First-principles data

[r2SCAN] Hf₂CN in Pm, +2.4% shear strain between [001] and [100]: mean distance to the nearest neighbour = 2.254 Å, shortest distance from C to its first shell of neighbours = 2.237 Å, longest distance from C to its first shell of neighbours = 2.342 Å
[PBEsol] LiI in P63mc: lowest optical phonon at the zone centre (negative if imaginary) = 28.89 cm⁻¹, mean electronic relative permittivity = 3.286, long-wavelength refractive index (mean over directions) = 1.813, birefringence (extraordinary less ordinary index) = 0.014; vs expt.: LiI (Fm-3m): electronic permittivity 3.8 (tabulated); LiI (NaCl type, Fm-3m): refractive index 1.955 (at 589 nm, 291 K)
[PBEsol] InGaAlSb₃ in Imm2, +2% biaxial strain in the (100) plane, other dimensions held (remark: without LO-TO splitting): top optical phonon = 304 cm-1
[PBEsol] B₃NPAs in Cm, at 5 GPa: lattice constant a = 15.79 Å, lattice constant b = 3.050 Å, lattice constant c = 5.302 Å, density = 4.199 g/cm³, mean distance to the nearest neighbour = 1.739 Å, shortest distance from As to its first shell of neighbours = 1.906 Å
[WC] PbSiCSn in R3m, at 3 GPa: computed band gap = 0.00 eV
[SevenNet-0 (machine-learned potential)] PdAuAg₆ in P4/mmm, -3% uniaxial strain along [001]: volume = 17.7 Å³/atom
[revTPSS] 1T-MoTe₂, at 1 GPa: density of states within about 0.2 eV of the Fermi level = 0.372 states/eV per atom, mean Fermi velocity = 3.463 10⁵ m/s
[HSE06] CdI2-type HfS₂: computed smallest direct gap = 2.694 eV
[optB88-vdW] In₅N₂Sb₃ in I-4m2: density of states within about 0.2 eV of the Fermi level = 0.380 states/eV per atom
[r2SCAN] CoC₂N₂S₂, 2D sheet, +6% uniaxial strain in its plane, at right angles to a shortest lattice vector: largest spin moment on one atom = 2.557 μB
[PBEsol] Pb₂CGe in P-4m2: energy of formation = 1.03 eV/atom
[rev-vdW-DF2] Ge₈Se₃Te₅ in Cm, +3% biaxial strain in the (001) plane, other dimensions held: computed band gap = 0.25 eV
[non-SCC DFTB (tight binding)] orthorhombic tridymite (SiO₂) in C222₁, +0.8% uniaxial strain along [100]: lowest optical phonon at the zone centre (negative if imaginary) = 54.92 cm⁻¹
[GW (G0W0@PBE)] TiO₂ in P4₂/nmc, on the lattice of HfO2: computed smallest direct gap = 3.197 eV; vs expt.: unstrained TiO2 (anatase, I41/amd): smallest direct gap 3.5 eV
[RPBE] CdHgTe₂ in P-4m2: shear modulus (Hill average) = 10.41 GPa, Young's modulus (Hill average) = 27.72 GPa, elastic constant C11 = 49.15 GPa, elastic constant C12 = 13.31 GPa, elastic constant C13 = 22.07 GPa, elastic constant C33 = 34.70 GPa
[LAK] Ta₅VC₄ in P-3m1: computed band gap = 0.00 eV